Simulation summary

LDA gives SnSiO4 in P2 (biaxially strained by +1.6% in the (010) plane) a theoretical direct gap E_g,dir of 1.984 eV.

HSEsol predicts that ZrSiO4 in F-43m has a theoretical direct gap E_g,dir of 6.482 eV.

HSE06@PBE predicts that a sheet of SrBi2Te4 has a theoretical direct gap E_g,dir of 1.999 eV.

r²SCAN gives Ga5AlP6 in Cm (biaxially strained by +4.5% in the (001) plane) a theoretical direct gap E_g,dir of 1.255 eV.

GGA-PBE gives Cd2SSe in R3m a theoretical direct gap E_g,dir of 0.617 eV.

r²SCAN gives Ca2HgB2O6 in R-3m a theoretical direct gap E_g,dir of 1.681 eV.

GGA-PBEsol predicts that ScAlN2 in P3m1 (on the lattice of ScGaN2) has a theoretical direct gap E_g,dir of 3.119 eV.

GGA-PBE predicts that TiSnO4 in Pnc2 (uniaxial strain ε = -1.6% along [010]) has a theoretical direct gap E_g,dir of 2.866 eV.

LDA predicts that MoSeTe in P-6m2 (+3.6% equibiaxial strain in (0001), other strain components zero) (remark: doubtful: the gap is so narrow that the bands may be crossed or inverted) has a theoretical direct gap E_g,dir of 0.403 eV.

PBE0@PBE predicts that In9Ga3Se6TeS5 in P31m (biaxially strained by -3% in the (0001) plane) has a theoretical direct gap E_g,dir of 2.569 eV.

GGA-PBEsol gives HfSi2GeO8 in P-1 a theoretical direct gap E_g,dir of 2.716 eV.

Experimentally, Cs2PtBr6 (Fm-3m) has an optical gap of 1.88 eV (powder). HSE06@PBE gives Cs2PtBr6 in Fm-3m a theoretical direct gap E_g,dir of 2.487 eV.

r²SCAN predicts that Pb3ZrTi2O9 in P4mm has a theoretical direct gap E_g,dir of 2.375 eV.

Experiment gives SnO2 (tetragonal, P42/mnm) a band gap of 3.6 eV. GW (G0W0 from PBE) gives SnO2 in P42/nmc a theoretical direct gap E_g,dir of 2.266 eV.

HSE06@PBE gives WMoO6 in P21/m a theoretical direct gap E_g,dir of 3.750 eV.

GGA-PBE gives KCu7O4 in C2/m a theoretical direct gap E_g,dir of 0.791 eV.

In the lab, Si3N4 (Fd-3m) shows a band gap of 5.05 eV. GGA-PBE gives β-Si3N4 in P63/m a theoretical direct gap E_g,dir of 4.446 eV.

HSE06@PBE gives alpha-cristobalite-like CO2 a theoretical direct gap E_g,dir of 9.191 eV.

Experiment gives Li3Sb (Fm-3m) a smallest direct gap of 3.1 eV (film, optical). GW (G0W0 from PBE) predicts that hexagonal Li3Sb in P63/mmc has a theoretical direct gap E_g,dir of 2.646 eV.

HSE gives Ca2SrP2O8 in R-3m a theoretical direct gap E_g,dir of 7.487 eV.

HSE06@PBE predicts that Ga2SeS in P63mc (-1.5% equibiaxial strain in (0001), other strain components zero) has a theoretical direct gap E_g,dir of 2.470 eV.

HSEsol predicts that BaSr2Sn3O9 in P4/mmm has a theoretical direct gap E_g,dir of 3.042 eV.

HSE06@PBE predicts that ZrSn3S8 in R-3m (biaxially strained by -0.75% in the (0001) plane) has a theoretical direct gap E_g,dir of 1.552 eV.

GW (G0W0 from PBE) predicts that Si2N2O in Cmc21 (uniaxial strain ε = +1% along [001]) has a theoretical direct gap E_g,dir of 7.003 eV.

HSE predicts that LiCuO in Cmcm has a theoretical direct gap E_g,dir of 2.681 eV.

GLLB-SC gives GaAlAs2 in C222 (biaxially strained by +1.5% in the (010) plane) a theoretical direct gap E_g,dir of 1.472 eV.

HSE predicts that Ag4TiSe2S2 in P-421m has a theoretical direct gap E_g,dir of 2.432 eV.

GGA-PBEsol gives MgCdAl4O8 in F-43m (in the MgZnAl4O8 lattice) a theoretical direct gap E_g,dir of 3.902 eV.

In the lab, unstrained GaN (2H, P63mc) shows a band gap of 3.4 eV. GW (G0W0 from PBE) predicts that wurtzite GaN (biaxially strained by +1.5% in the (0001) plane) has a theoretical direct gap E_g,dir of 2.309 eV.

In the lab, unstrained ZnO (P63mc) shows a band gap of 3.2 eV (300 K). HSEsol predicts that wurtzite ZnO in P63mc (uniaxial strain ε = +1.2% along [0001]) has a theoretical direct gap E_g,dir of 2.273 eV.

GW (G0W0 from PBEsol) predicts that HfZrN2F2 in P-4m2 has a theoretical direct gap E_g,dir of 5.029 eV.

PBE0@PBE gives β-Y2Si2O7 in C2/m (+1.5% uniaxial strain along [010], other dimensions held) a theoretical direct gap E_g,dir of 7.270 eV.